{"formula": "YSc₂InN₄", "sg": "R3m, #160", "case": "under biaxial strain of -2.4% in the (0001) plane", "xc": "DFT-LDA", "electron effective mass m* [m_e]": 0.37}
{"formula": "CdS", "sg": "P63mc", "case": "+1.5% uniaxial strain along [0001]", "xc": "DFT (PBEsol)", "volume per atom [A^3/atom]": 25, "measured": "unstrained CdS (F-43m): volume 24.81 Å³/atom (diffraction)"}
{"formula": "PbBi₂ZrO₆", "sg": "R3, #146", "case": "ordered R3 structure with 40% unlike-atom pairs", "xc": "SevenNet-0+D3(BJ) (machine-learned potential)", "energy difference ΔE with respect to the R3 arrangement having 100% dissimilar-atom pairs [meV atom⁻¹]": -18.45}
{"formula": "Gd3Ru2IrGa8", "sg": "Immm", "xc": "PBE+U", "net magnetization [Bohr magnetons per atom]": 1.5}
{"formula": "LiSbF6", "sg": "R-3", "xc": "DFT (PBE)", "lowest zone-center optical phonon frequency (negative if imaginary) [1/cm]": 14.75}
{"formula": "ErCoGa", "sg": "Pnma, #62", "xc": "DFT (PBE)", "cell parameter a [angstrom]": 6.652, "cell length b [angstrom]": 4.084, "unit cell dimension c [angstrom]": 7.624, "measured": "a = 6.973, b = 4.35, c = 6.98 Å (diffraction, on the paper's own axes)"}
{"formula": "Nb3Ni3SnGeSi2", "sg": "Pm", "xc": "DFT (r2SCAN)", "volume per atom [A^3/atom]": 16}
{"formula": "YGaAl2N4", "sg": "P3m1", "xc": "DFT (PBEsol)", "mass per unit volume [g/cc]": 4.514, "nearest-neighbor distance averaged over all atoms [angstrom]": 1.947, "cell parameter a [angstrom]": 3.273, "unit cell dimension c [angstrom]": 10.65, "mean distance between the yttrium site and the 4 closest atoms [angstrom]": 2.166}
{"formula": "CsCl-type IrAl", "xc": "revPBE", "remark": "doubtful", "density of states N(E) averaged over approximately EF ± 0.2 eV [states/eV per atom]": 0.289}
{"formula": "KLiTa₂O₆", "sg": "R32, #155", "xc": "DFT (PBE)", "electron effective mass m* [m_e]": 0.48}
{"formula": "Cu₂AsCl", "sg": "P3m1, #156", "xc": "PBE+D3(BJ)", "volume per atom [A^3/atom]": 18}
{"formula": "LiCuS", "sg": "P6₃/mmc, #194", "case": "under biaxial strain of +1% in the (0001) plane", "xc": "DFT (PBE)", "electron effective mass m* [m_e]": 0.15}
{"formula": "wolframite-type indium tantalate", "xc": "CHGNet 0.3.0 (machine-learned potential)", "lowest zone-center optical phonon frequency (negative if imaginary) [1/cm]": 93.20}
{"formula": "Al₃FeCo₂Ni₂", "sg": "I4mm, #107", "xc": "MACE-MPA-0 (machine-learned potential)", "volume per atom [A^3/atom]": 12}
{"formula": "TiRuIrAl", "sg": "P4mm, #99", "case": "at 9 GPa", "xc": "DFT (PBEsol)", "relative volume variation [%]": -3.446}
{"formula": "Ru₂PtNi", "sg": "P4/mmm, #123", "xc": "DFT-LDA", "computed band-gap energy [eV]": 0.0}
{"formula": "SrAl2TiO6", "sg": "P4/mmm", "xc": "DFT-LDA", "electron effective mass m* [m_e]": 0.87}
{"formula": "Cu₂CdTiTe₄", "sg": "I4̄2m, #121", "case": "uniaxial [110] strain of -1%", "xc": "DFT (PBEsol)", "volume per atom [A^3/atom]": 29}
{"formula": "FePtNi₆", "sg": "P4/mmm, #123", "case": "under biaxial strain of -4.5% in the (001) plane", "xc": "PET-OMat-S (machine-learned potential)", "volume per atom [A^3/atom]": 11}
{"formula": "Tc₂Al", "sg": "I4/mmm, #139", "case": "-2.25% strain along the [001] axis, no transverse cell relaxation", "xc": "PET-OMAD-S (machine-learned potential)", "remark": "without LO-TO splitting", "maximum zone-center phonon frequency (no LO-TO splitting) [1/cm]": 370}
{"formula": "Ba₃NiSi₂O₈", "sg": "C2/c, #15", "xc": "PBE+U", "formation enthalpy [eV per atom]": -3.1}
{"formula": "Mg₂SiO₄ (magnesium orthosilicate)", "sg": "P3̄m1, #164", "case": "+3% biaxial strain in (101̄0), no Poisson relaxation", "xc": "PET-OMat-S+D3(BJ) (machine-learned potential)", "remark": "without LO-TO splitting", "maximum zone-center phonon frequency (no LO-TO splitting) [1/cm]": 905, "measured": "unstrained Mg2SiO4 (Fd-3m): highest zone-centre phonon 834 cm⁻¹ (Raman)"}
{"formula": "MgSn₂ZnO₄", "sg": "P4/nmm, #129", "xc": "DFT-LDA", "remark": "doubtful: it includes the strain energy of another functional's geometry", "formation enthalpy [eV per atom]": -1.8}
{"formula": "monoclinic niobium ditelluride", "xc": "PBE+D3(BJ)", "volume per atom [A^3/atom]": 25, "measured": "volume 26.20 Å³/atom (diffraction)"}